First-principles data

We ran LDA on CdHgTe2 (P3m1) and found that its mean atomic volume is 33.4 Å^3/atom.
When GaBP2 (P-4m2, #115) is calculated with r²SCAN, the mean atomic volume is 15.8 Å^3/atom.
We ran GGA-PBE on a Te-on-Sb substitution in AgLi2Sb (Cmcm, #63) (1-in-8 replacement) and found that its substitutional energy is -0.36 eV.
When AlN (110) (F-43m, #216) (15.5 Å thick film) is calculated with BLYP, the electron affinity χ is 2.32 eV. As measured, AlN (P63mc) has an electron affinity of 1.9 eV.
When rhombohedral Al4C3 (11-20) (R-3m, #166) (8.3 Å thick film) is calculated with rev-vdW-DF2 (remark: doubtful: it includes the strain energy of another functional's geometry), the E_surf is 2.07 J/m2.
When a 2D slab of PtS2 (P-3m1, #164) (thickness of 4 layers) is calculated with HSE, the calculated energy gap is 0.87 eV. In the lab, PtS2 (1T layered, P-3m1) shows a band gap of 1.03 eV (few layers, film, 3.8 nm, 77 K, STS).
When GaPd2Sb (100) (Pmn21, #31) (3.7 Å thick film) is calculated with GGA-PBEsol, the vacuum work function is 4.47 eV.
When a N-on-C substitution (site 4 of 5) in SiC (P3m1, #156) (1-in-20 replacement) is calculated with revTPSS (remark: doubtful: it includes the strain energy of another functional's geometry), the substitutional energy is -0.20 eV.